Compound, Symmetry, Case, Method, Volume [Å³/atom], experiment
SnGeSi6, "P3m1, trigonal", "(2,2) superlattice", GFN1-xTB (tight binding), 23.3, -
rubidium tin tribromide, "Pm-3m, cubic", -, LDA, 36.5, -
anatase (titania), -, -, RPBE, 12.0, volume 12.01 Å³/atom (diffraction)
MoReS2Te2, "Cm, monoclinic", -, PBE+D3(BJ), 20.0, -